[HSE] YSc2InN (P4/mmm, #123), uniaxially strained by -0.75% along [110] (remark: without LO-TO splitting): highest phonon wavenumber at q = 0 (without LO–TO splitting) = 474 cm⁻¹
[GGA-PBEsol] A15 Mo3Sn, (001)-plane biaxial strain: -1%: electronic DOS in a window of about ±0.2 eV centered on the Fermi energy = 0.590 states/eV per atom, strain energy per atom = 4.976 meV atom⁻¹, average in-plane stress (tensile positive) = -5.027 GPa
[r²SCAN] Cd4HgSSe4 (R3m, #160), (0001)-plane biaxial strain: +1.6% (remark: without LO-TO splitting): highest phonon wavenumber at q = 0 (without LO–TO splitting) = 268 cm⁻¹
[r2SCAN+D3(BJ)] SnO2 (P42/nmc, #137): highest Γ-point phonon frequency of the simulation cell = 742.0 cm⁻¹
[HSE06+D3(BJ)] ZrTaSeTe3 (P3m1): volume per atom = 24.8 Å3/atom
[PBEsol on HSE06 bands + spin-orbit coupling] AlN (F-43m, #216), strained +1.12% in shear between [110] and [001]: direction-averaged μe at 300 K = 629.8 cm2/V·s, μh (300 K, directional average) = 35.37 cm2/V·s; vs experiment: unstrained AlN (P63mc): electron mobility = 426 cm²/(V s); unstrained AlN (wurtzite, P63mc): hole mobility = 14 cm²/(V s) (highest value)
[PET-OMAD-S (machine-learned potential)] NbWTiC3 (Cm, #8): ΔHf = -0.25 eV atom⁻¹
[HSE] PtCuAl2 (P-6m2, #187): volume per atom = 14.5 Å3/atom
[GGA-PBEsol] Ir2CuNi (I-4m2, #119): volume per atom = 12.5 Å3/atom
[HSE] MgHg2ZnTe4 (P-4m2, #115) (remark: without LO-TO splitting): highest phonon wavenumber at q = 0 (without LO–TO splitting) = 271 cm⁻¹
[GGA-PBEsol] Lu2CS (P63/mmc, #194): electronic DOS in a window of about ±0.2 eV centered on the Fermi energy = 0.074 states/eV per atom, G_VRH = 91.02 GPa, Hill-averaged Young's modulus = 217.6 GPa, second-order elastic constant C11 = 236.9 GPa, second-order elastic constant C12 = 60.92 GPa, second-order elastic constant C13 = 54.83 GPa
[HSE] InVO4 (F-43m) (remark: without LO-TO splitting): highest phonon wavenumber at q = 0 (without LO–TO splitting) = 1030 cm⁻¹; vs experiment: InVO4 (Cmcm): highest zone-centre phonon = 918 cm⁻¹ (Raman)
[TM] FePt4 (I4/m): magnetic moment per atom = 0.84 μ_B/atom
[PET-MAD-S 1.6 (machine-learned potential)] Ta3V2W (Cmmm), on the lattice of Ta3Nb2W (remark: without LO-TO splitting): highest phonon wavenumber at q = 0 (without LO–TO splitting) = 221 cm⁻¹
[HSE] Sn3S2I2 (C2/m, #12): calculated lowest direct bandgap = 1.090 eV
[r2SCAN+SOC] Ga2LuAlS6 (R3, #146): ΔHf = -1.18 eV atom⁻¹
[HSE] HfAuZnIn (F-43m, #216): electronic DOS in a window of about ±0.2 eV centered on the Fermi energy = 0.212 states/eV per atom
[LDA] PbSn2S3 (P-3m1, #164): volume per atom = 23.7 Å3/atom
[r2SCAN+D3(BJ)-ATM] Cu2Ga2SeSTe2 (C2): calculated lowest direct bandgap = 0.658 eV
[r²SCAN] ordered In0.8Ga0.2P (I-4, #82): electron band mass = 0.08 mₑ
[HISS+SOC] CaLaS2F (P4/nmm): volume per atom = 22.8 Å3/atom
[HSE] LiMgGaO3 (Imm2, #44), same cell size and shape as LiMgInO3: calculated lowest direct bandgap = 4.122 eV
[r²SCAN] AgLiSn2Br6 (R3, #146): softest optical mode frequency at q = 0 (negative if unstable) = 34.68 cm⁻¹, orientationally averaged electronic relative permittivity εr,∞ = 4.245, long-wavelength index of refraction (isotropic average) = 2.060, birefringence n∥ − n⊥ relative to the optic axis = -0.033
[PET-OMat-S (machine-learned potential)] CoWN2 (P63mc, #186) (remark: not the ground state): second-order elastic constant C44 = 56.49 GPa, VRH Poisson's ratio = 0.311, longitudinal wave speed cL in a polycrystal = 6.059 km s⁻¹, S-wave velocity of the polycrystalline material = 3.170 km s⁻¹, θD from elastic constants = 483.2 K